crystal; symmetry; lab value; functional; remark; enthalpy of formation [eV per atom]
TiVGe2Si2; F222; -; LDA; doubtful: it includes the strain energy of another functional's geometry; -0.5
HgTe; F-43m; formation enthalpy -0.165 eV/atom (298 K); PBE; doubtful: it includes the strain energy of another functional's geometry; -0.2
Ti2WGe6; C222; -; r²SCAN; -; -0.2
C49 TiSi2; Cmcm; TiSi2 (Fddd): formation enthalpy -0.554 eV/atom (mass spectrometry); revPBE; doubtful: it includes the strain energy of another functional's geometry; -0.5